orthorhombic NiCuAl intermetallic [Cmcm, orthorhombic], -2.4% biaxial strain in the (010) plane / DFT (r2SCAN) / V/N 11.3 Å3/atom
tetragonal Sc₄HfCd intermetallic [P4/mmm, tetragonal] / DFT (r2SCAN) / V/N 23.4 Å3/atom
tetragonal MnCoZn₄ intermetallic [P4/mmm, tetragonal] / SevenNet-l3i5 (machine-learned potential) (remark: doubtful: it relaxed to a cell whose proportions differ from the given one's by over 8%) / V/N 13.6 Å3/atom
cubic RhIn₂ intermetallic [Fm3̄m, cubic] / LAK / V/N 22.5 Å3/atom
Pd2Al [Cmc21] / DFT (r2SCAN) / V/N 15.0 Å3/atom
tetragonal ordered ZrSiTe₀.₅Se₀.₅ [P4mm, tetragonal] / DFT (r2SCAN) / V/N 21.1 Å3/atom
CaWO4 [I41/a] / DFT-PBEsol / V/N 12.8 Å3/atom [measured: volume 13.03 Å³/atom (diffraction)]
rhombohedral BeZn₄S₃Te₂ [R3m, rhombohedral], +2% biaxial strain in the (10-10) plane / hybrid DFT (HSE06) / V/N 22.8 Å3/atom